Computed values

Q: What does RS-DDH give for Cr substituting for Te (site 5 of 5) in Ga7Te10 (R32) (1 in 20)?
A: The calculated widest DOS gap near the Fermi level E_F is 0.781 eV, the calculated gap between the highest occupied and lowest unoccupied levels is 0.781 eV, the total magnetization of the cell is 4 Bohr magnetons and the maximum spin magnetic moment on a single atom is 4.023 Bohr magnetons.

Task: estimate the GW (G0W0 from r2SCAN) result for a Pb-on-Na substitution (site 2 of 2) in Na3LiI4 (Cmmm) (site fraction 1/12).
Answer: calculated widest DOS gap near the Fermi level E_F 2.996 eV and calculated gap between the highest occupied and lowest unoccupied levels 2.130 eV

Q: What does M11 give for magnesium hafnate (MgHfO3) (R-3)?
A: The calculated widest DOS gap near the Fermi level E_F is 12.32 eV and the calculated gap between the highest occupied and lowest unoccupied levels is 12.32 eV.

Q: What does GAM give for CaZr2TeO8 (Cmmm)?
A: The calculated widest DOS gap near the Fermi level E_F is 2.247 eV and the calculated gap between the highest occupied and lowest unoccupied levels is 2.247 eV.

Task: estimate the DSH result for Zn8SSe4Te3 (Pm).
Answer: calculated widest DOS gap near the Fermi level E_F 1.931 eV and calculated gap between the highest occupied and lowest unoccupied levels 1.931 eV

Task: estimate the GFN1-xTB (tight binding) result for a Pb-on-Si substitution in β-silicon nitride (with 4.17% lead).
Answer: calculated widest DOS gap near the Fermi level E_F 2.644 eV and calculated gap between the highest occupied and lowest unoccupied levels 2.644 eV
When undoped Si3N4 (amorphous) is measured, the band gap is 5.0 eV (approximate value).

Q: What does r2SCAN+D3(BJ) give for a S-on-Te substitution in AgAl3As2Te2 (P-4m2) (site fraction 1/8)?
A: The calculated widest DOS gap near the Fermi level E_F is 1.105 eV and the calculated gap between the highest occupied and lowest unoccupied levels is 1.105 eV.

Q: What does PBEsol give for a neutral Ag vacancy defect in LiSr2AgO4 (P4/mmm) (supercell of 32 atoms)?
A: The calculated widest DOS gap near the Fermi level E_F is 0.782 eV and the calculated gap between the highest occupied and lowest unoccupied levels is 0.000 eV.

Task: estimate the LDA result for a neutral As vacancy defect in Al2AsSb (Pmc2_1) (supercell of 64 atoms).
Answer: calculated widest DOS gap near the Fermi level E_F 0.351 eV and calculated gap between the highest occupied and lowest unoccupied levels 0.000 eV

Q: What does r2SCAN+rVV10 give for a Lu-on-Ba substitution in 2H-barium nickelate (site fraction 1/6)?
A: The calculated widest DOS gap near the Fermi level E_F is 1.139 eV and the calculated gap between the highest occupied and lowest unoccupied levels is 1.139 eV.

Q: What does HSE06 give for Cd6HgS4Se3 (R3m)?
A: The calculated widest DOS gap near the Fermi level E_F is 1.334 eV and the calculated gap between the highest occupied and lowest unoccupied levels is 1.334 eV.

Q: What does HSE06+D3(BJ) give for ZnTe (R-3m)?
A: The calculated widest DOS gap near the Fermi level E_F is 1.495 eV and the calculated gap between the highest occupied and lowest unoccupied levels is 1.495 eV.
As measured, ZnTe (F-43m) has a band gap of 2.28 eV (298 K).

Q: What does HSE06 give for a S-on-O substitution (next to 1 Cu and 2 Ta) in CuTaO3 (C2/m) (with 8.33% sulfur)?
A: The calculated widest DOS gap near the Fermi level E_F is 2.643 eV and the calculated gap between the highest occupied and lowest unoccupied levels is 2.643 eV.
When undoped CuTaO3 (R-3c) is measured, the band gap is 2.23 eV (powder, diffuse reflectance).

Task: estimate the HSE06 result for the neutral Cu interstitial in Ga2Al4P3Sb3 (Pm) (supercell of 48 atoms).
Answer: calculated widest DOS gap near the Fermi level E_F 0.618 eV and calculated gap between the highest occupied and lowest unoccupied levels 0.000 eV

Q: What does PBEsol give for a neutral Cd vacancy in CdHgZn2Te4 (Amm2) (32-atom cell)?
A: The calculated widest DOS gap near the Fermi level E_F is 0.390 eV and the calculated gap between the highest occupied and lowest unoccupied levels is 0.000 eV.

Q: What does CAM-B3LYP give for a Si-on-Ge substitution in BeGeSb2 (I-42d) (site fraction 1/10)?
A: The calculated widest DOS gap near the Fermi level E_F is 2.938 eV and the calculated gap between the highest occupied and lowest unoccupied levels is 2.938 eV.